DFT results

Bi3SbSeTe5 (Cm) | r2SCAN+D3(BJ) | mean electron effective mass 0.13 electron masses
wurtzite aluminum arsenide | hybrid DFT (HSE06) | calculated smallest direct gap 2.625 eV [observed: AlAs (zincblende, F-43m): smallest direct gap 3.02 eV (300 K, earlier measurement quoted from literature)]
niobium oxyphosphate (P4/nmm), neutral O vacancy (VO) (next to 1 Nb), simulation box of 28 atoms | optB88-vdW | net spin moment of the cell 2 μB | largest spin moment on one atom 1.108 μB
Mg2Zn2STe3 (Cm), (010) surface, 8.5 Å slab | DFT-PBEsol | ionization potential 5.6 eV
MnP-type PtGe (Pnma), (001) surface, 9.2 Å film | DFT (LDA) (remark: doubtful: it includes the strain energy of another functional's geometry) | surface energy 1.5 J/m²
IrPtO4 (P-3m1), neutral O vacancy (next to 3 Ir), 24-atom cell, from the pure elements | SevenNet-0 (machine-learned potential) (remark: doubtful: it includes the strain energy of another functional's geometry) | formation energy 3.2 eV
LaRu2Si2 (I4/mmm), neutral Si vacancy, 25-atom cell | DFT-PBEsol | density of states within about 0.4 eV of the Fermi level 0.632 states/eV per atom
defect chalcopyrite cadmium indium telluride, Ga substitutional on Cd (GaCd), on 1 of 5 sublattice sites | DFT-PBEsol (remark: doubtful) | substitution energy 0.7 eV
Si2GeSn (P3m1), (11-20) surface, 8.2 Å film with H-terminated surfaces | DFT-PBE | ionization potential 4.7 eV
chromium silicon telluride (R-3) | r2SCAN+rVV10 | net magnetic moment 0.6 μB per atom [observed: saturation moment per atom 0.572 μB (single crystal, 2 K, SQUID magnetometry)]
potassium tetrafluoroaluminate (P4/mbm), neutral F self-interstitial (F_i), simulation box of 24 atoms | DFT-PBEsol | net spin moment of the cell 1 μB | largest spin moment on one atom 0.454 μB
In3P2Sb (I-4m2) | DFT (r2SCAN) | lattice constant a 4.328 Å | lattice constant c 18.36 Å | density 5.100 g/cm³ | mean distance to the nearest neighbour 2.622 Å | mean distance from Sb to its 4 nearest neighbours 2.778 Å
face-centered cubic titanium, (001) surface, 10.1 Å slab | DFT (r2SCAN) | work function 4.0 eV [observed: Ti (P63/mmc): work function 4.3 eV]
gallium aluminum nitride (GaAlN2) (P3m1) | r2SCAN+rVV10 | elastic constant C44 105.9 GPa | Poisson's ratio (Hill average) 0.254 | longitudinal speed of sound in a polycrystal 8.799 km/s | transverse speed of sound in a polycrystal 5.052 km/s | elastic Debye temperature 754.8 K
BiSbTe3 (R3m), isolated sheet, number of layers: 3 | PBE+D3(BJ) (remark: doubtful) | electron affinity 4.4 eV
rutile-type silica, (110) surface, 14.7 Å slab | DFT (r2SCAN) | calculated smallest direct gap 4.766 eV [observed: bulk SiO2 (P42/mnm): optical gap 8.75 eV (single crystal, 290 K, optical absorption threshold)]